When Hf2SnSiO8 (space group I-4m2) (+1% biaxial strain in the (001) plane) is calculated with GGA-PBE, the volume is 12.2 A^3/atom.
We ran PET-OMat-S (machine-learned potential) on 6H-SiC (space group No. 186) (remark: doubtful: it includes the strain energy of another functional's geometry) and found that its energy relative to the P-6m2 phase is -493.7 meV atom⁻¹.
We ran Stillinger-Weber (force field) on GaN (+4.5% shear, axes [1-100] and [0001]) and found that its lowest optical phonon frequency at Γ (imaginary shown as negative) is 171.2 cm^-1.
When Ta3Nb4P7 (space group C2/m) is calculated with MS2, the density of states within about 0.4 eV of the Fermi energy is 0.410 states/eV per atom.
When KRbY2Cd2As4 (space group No. 8) (biaxial ε_∥ = +3%, (001) plane) is calculated with GGA-PBEsol, the maximum distance from Rb to its first-shell neighbors is 4.383 Å and the relative change in the (001) interplanar spacing is -2.346 %.
When Hf3SnO8 (space group Amm2) (-0.75% uniaxial strain along [001]) is calculated with GGA-PBE, the unit-cell parameter a is 3.576 Å, the lattice constant b is 7.240 Å, the lattice constant c is 10.54 Å, the mass per unit volume is 9.517 g/cc, the average nearest-neighbour interatomic distance is 2.052 Å and the minimum first-shell distance around Sn is 2.051 Å.
We ran PW91 on PtSi4 (space group No. 125) (uniaxial [100] strain of -4.5%) (remark: doubtful: the k-mesh, or the interpolation on it, may be too coarse) and found that its density of states within about 0.2 eV of the Fermi energy is 0.303 states/eV per atom.
When MnCoNi6 (space group No. 12) (biaxial ε_∥ = +1%, (001) plane) is calculated with MEAM (force field), the volume is 11.3 A^3/atom.
We ran SevenNet-0 (machine-learned potential) on Zr2Fe3Ge (space group No. 194) (uniaxial [0001] strain of +1%) and found that its volume is 15.0 A^3/atom.
In experiments on CdZn3O4 (alloy, P63mc), the band gap is 2.46 eV (film, near-band-edge luminescence). When CdZn3O4 (space group P3m1) (+1.5% biaxial strain in the (0001) plane, other dimensions held) is calculated with HSE06@PBE, the theoretical lowest direct bandgap is 1.719 eV.
We ran GGA-PBEsol on Al3FeCo2Ni2 (space group No. 107) (uniaxial [100] strain of +1.6%) and found that its volume is 11.5 A^3/atom.
When Cs2PbGeI6 (space group No. 225) is calculated with HSE06@PBE, the theoretical lowest direct bandgap is 1.172 eV.
We ran optB88-vdW on SbTaBi2I2 (space group No. 187) and found that its volume is 30.8 A^3/atom.
When Ga2AlAs3 (space group No. 44) (biaxial ε_∥ = +2%, (001) plane) is calculated with PBEsol+D3(BJ), the volume is 22.8 A^3/atom.
When NiPtTe2 (space group No. 164) (at the lattice parameters of PdPtTe2) is calculated with r²SCAN, the density of states within about 0.2 eV of the Fermi energy is 0.651 states/eV per atom and the mean Fermi velocity ⟨v_F⟩ is 4.843 10⁵ m/s.
We ran GGA-PBEsol on TlAlPAs (space group Pmm2) and found that its E_f is -0.15 eV per atom.
When fluorite-type SrCl2 (space group Fm-3m) (+1% biaxial strain in the (001) plane) is calculated with r²SCAN+D3(BJ)-ATM, the electron effective mass m* is 0.40 m0.
In experiments on V3Si (Pm-3n), the volume is 13.30 Å³/atom (diffraction). When A15 V3Si (space group Pm-3n) is calculated with r²SCAN, the volume is 12.8 A^3/atom.
When MnFePtNi (space group No. 47) (+2.4% biaxial strain parallel to (010), zero out-of-plane strain) is calculated with GGA-PBEsol, the theoretical band gap E_g is 0.00 eV.
When Mn2Ni4TlGa (space group No. 166) is calculated with GGA-PBEsol, the E_f is -0.06 eV per atom.
When TaWSi4 (space group No. 12) (uniaxial [100] strain of -3%) is calculated with BLYP, the density of states within about 0.2 eV of the Fermi energy is 0.237 states/eV per atom.
We ran PBE+D3(BJ) on LaLuO3 (space group No. 156) (biaxial ε_∥ = -1.2%, (0001) plane) and found that its volume is 14.1 A^3/atom.
When In3Al3N5P (space group No. 156) is calculated with r²SCAN, the mass per unit volume is 5.049 g/cc, the average nearest-neighbour interatomic distance is 2.003 Å, the unit-cell parameter a is 3.439 Å, the lattice constant c is 16.90 Å and the average distance from the In site to the atoms in its nearest-neighbour shell is 2.141 Å.
When Fe2CoNi (space group No. 47) is calculated with DFT-LDA, the density of states within about 0.2 eV of the Fermi energy is 1.631 states/eV per atom, the mean Fermi velocity ⟨v_F⟩ is 2.023 10⁵ m/s, the spin polarization near the Fermi level is 35.77 % and the maximum local spin moment is 1.697 Bohr magnetons.
When Co2PAs (space group P-6m2) is calculated with DFT-LDA, the volume is 12.2 A^3/atom.
When unstrained SnSe2 (1T layered hexagonal (trigonal), P-3m1) is measured, the band gap is 1.0 eV (optical absorption). When 1T-SnSe2 (space group No. 164) (uniaxial strain ∥ [1-100]: +2%, transverse dimensions constant) is calculated with PBE+D3, the theoretical band gap E_g is 0.47 eV.
We ran r²SCAN on Sc3YAl2N6 (space group C2/m) and found that its theoretical band gap E_g is 0.87 eV.
We ran GGA-PBE on HfTi3Si3Ge (space group No. 6) and found that its density of states within about 0.2 eV of the Fermi energy is 0.284 states/eV per atom.
When ordered Ge0.5Si0.5O2 (space group No. 109) is calculated with GGA-PBE, the lowest optical phonon frequency at Γ (imaginary shown as negative) is 189.6 cm^-1, the average high-frequency dielectric constant is 3.922, the static refractive index n(0) averaged over directions is 1.980 and the optical birefringence (extraordinary minus ordinary) is 0.070.
We ran GGA-PBEsol on Ag2ZnSnS4 (space group No. 121) and found that its volume is 22.2 A^3/atom.
When Sr2HfTiO6 (space group Amm2) (-2.4% uniaxial strain along [100]) is calculated with GGA-PBEsol, the hole effective mass m_h* harmonically averaged over directions is 1.289 m0, the strain energy is 6.687 meV atom⁻¹ and the stress along the uniaxial loading direction (positive for tension) is -6.681 GPa.
We ran rigid-ion Morse (force field) on hexagonal BaTiO3 (space group No. 194) (uniaxial strain ∥ [1-100]: +2%, transverse dimensions constant) and found that its lowest optical phonon frequency at Γ (imaginary shown as negative) is 64.87 cm^-1.